Experimentally, Al2SiO5 (Pnma) has a band gap of 9.1 eV (single crystal, XPS valence edge plus core-level electron energy loss onset). orthorhombic Al₂SiO₅ (#36) was studied in DFT-HSE06, where its theoretical bandgap energy equals 5.87 eV.
Within DFT-r2SCAN, tetragonal TlCu₄S₃ (#123) is found to have a theoretical bandgap energy of 0.00 eV.
Within DFT-HSE06, tetragonal Cd₂In₃AlGe₂P₈ (#81) is found to have a theoretical bandgap energy of 1.83 eV.
Within DFT-HSE06, monoclinic PtGa₂O₅ (#15) is found to have a theoretical bandgap energy of 3.14 eV.
Within DFT-HSE06, wurtzite cobalt monoxide is found to have a theoretical bandgap energy of 2.25 eV.
Experimentally, InF3 (R-3c) has a band gap of 8.2 eV. Within DFT-HSE06, rhombohedral indium(III) fluoride (#167) is found to have a theoretical bandgap energy of 6.45 eV.
Within DFT-HSE06, cubic K₄ZnGa₁₂P₁₀ (#217) is found to have a theoretical bandgap energy of 1.53 eV.
Within DFT-r2SCAN, tetragonal Co₄Mn₁₉S₁₄ (#115) is found to have a theoretical bandgap energy of 0.00 eV.
monoclinic SbBrF₂ (#4) was studied in DFT-HSE06, where its theoretical bandgap energy equals 5.12 eV.
Experiment gives TiO2 (Pbcn) an optical gap of 3.18 eV (nanostructure, roughly, taken as an indirect gap, at an unstated temperature, by EELS and diffuse reflectance, on a nanocrystalline powder). Within HSE06+D3, α-PbO2-type titania is found to have a theoretical bandgap energy of 4.30 eV.
tetragonal Pb₅InTe₄ (#139) was studied in r²SCAN+rVV10, where its theoretical bandgap energy equals 0.00 eV.
Within r²SCAN+U, monoclinic Ba₇Mn₄O₁₅ (#14) is found to have a theoretical bandgap energy of 2.35 eV.
monoclinic lanthanum selenite (#9) was studied in DFT-HSE06, where its theoretical bandgap energy equals 5.35 eV.
Within DFT-HSE06, tetragonal ZnAl₂SnSb₄ (#82) is found to have a theoretical bandgap energy of 0.82 eV.
Within DFT-HSE06, PbZnO2 (Pbca) is found to have a theoretical bandgap energy of 3.22 eV.
Within DFT-r2SCAN, hexagonal BiTa₇O₁₉ (#188) is found to have a theoretical bandgap energy of 3.57 eV.
monoclinic OsIrGeP₃ (#6) was studied in DFT-HSE06, where its theoretical bandgap energy equals 0.41 eV.
Within DFT-HSE06, monoclinic Tl₅SrTiVS₈ (#4) is found to have a theoretical bandgap energy of 2.21 eV.
tetragonal AcHO (#129) was studied in DFT-HSE06, where its theoretical bandgap energy equals 3.96 eV.
As measured, Ga0.25Al0.75N (alloy, P63mc) has a band gap of 5.2 eV (film, doped, 295 K, photoluminescence). cubic ordered Ga₀.₂₅Al₀.₇₅N (#215) was studied in DFT-HSE06, where its theoretical bandgap energy equals 4.63 eV.
Within DFT-r2SCAN, monoclinic aluminum antimonate (#13) is found to have a theoretical bandgap energy of 3.08 eV.
tetragonal BeAl₂SiP₄ (#82) was studied in GW (G0W0@r²SCAN), where its theoretical bandgap energy equals 2.29 eV.
Within DFT-PBEsol, hexagonal CaBeGe (#194) is found to have a theoretical bandgap energy of 0.00 eV.
AlZrV2O6 (R3) was studied in DFT-HSE06, where its theoretical bandgap energy equals 1.82 eV.